{"formula": "ordered Hf₀.₇₅Zr₀.₂₅O₂", "sg": "P-42m", "xc": "DFT-PBEsol", "lowest zone-centre optic mode frequency (negative when imaginary) [cm^-1]": 83.02, "⟨ε∞⟩": 5.251, "polarization-averaged long-wavelength refractive index": 2.292, "double refraction (ne − no)": -0.109}
{"formula": "ZrSiC₂", "sg": "P6₃mc", "xc": "DFT-PBE", "harmonic mean of the directional hole effective masses [m₀]": 0.751}
{"formula": "Hf₂PbCaO₆", "sg": "Amm2", "xc": "DFT-PBEsol", "ΔHf [eV per atom]": -3.05}
{"formula": "SnCuIn₂", "sg": "P2₁/m", "xc": "DFT-PBE", "density of states N(E) averaged over approximately EF ± 0.2 eV [states/eV per atom]": 0.395}
{"formula": "WZrO₅", "sg": "Pm", "case": "ε_biax = -3% in the (100) plane", "xc": "PET-MAD-S 1.6 (machine-learned potential)", "E(ε) − E(0) [meV atom⁻¹]": 18.79, "direction-averaged in-plane stress σip (positive for tension) [GPa]": -7.238}
{"formula": "ZrSnSe4", "sg": "Cmmm", "case": "at 6 GPa", "xc": "DFT (r2SCAN)", "lattice parameter a [angstrom]": 8.773, "lattice constant b [angstrom]": 8.870, "c-axis length [angstrom]": 3.862, "mass per unit volume [g/cm^3]": 5.811, "average nearest-neighbor distance [angstrom]": 2.607, "min. Se–1NN distance [angstrom]": 2.605}
{"formula": "Au2HgSnTe4", "sg": "I-42m", "case": "at 1 GPa", "xc": "DFT-PBE", "calculated energy gap [eV]": 0.00}
{"formula": "rutile TiO₂", "case": "uniaxially strained by +1% along [100]", "xc": "revPBE", "E(ε) − E(0) [meV atom⁻¹]": 0.452, "longitudinal stress in uniaxial tension (+) or compression (−) [GPa]": 1.341}
{"formula": "4H-SiC", "case": "uniaxially strained by +0.8% along [1-100]", "xc": "GFN1-xTB (tight binding)", "atomic volume [Å^3/atom]": 11.3, "measured": "unstrained SiC (R3m): volume = 10.33 Å³/atom (diffraction)"}
{"formula": "Li2MnCl4", "sg": "Fmmm", "case": "+3% biaxial strain in the (001) plane", "xc": "DFT-PBE", "calculated energy gap [eV]": 2.38}
{"formula": "TaW2", "sg": "Fmmm", "xc": "MACE-MPA-0 (machine-learned potential)", "remark": "without LO-TO splitting", "highest-frequency Γ mode without LO–TO splitting [cm^-1]": 184}
{"formula": "Pb₄C₃Ge", "sg": "P3m1", "xc": "rev-vdW-DF2", "mass per unit volume [g/cm^3]": 8.874, "average nearest-neighbor distance [angstrom]": 2.375, "lattice parameter a [angstrom]": 3.885, "c-axis length [angstrom]": 13.42, "mean first-shell distance at the Pb site [angstrom]": 2.346}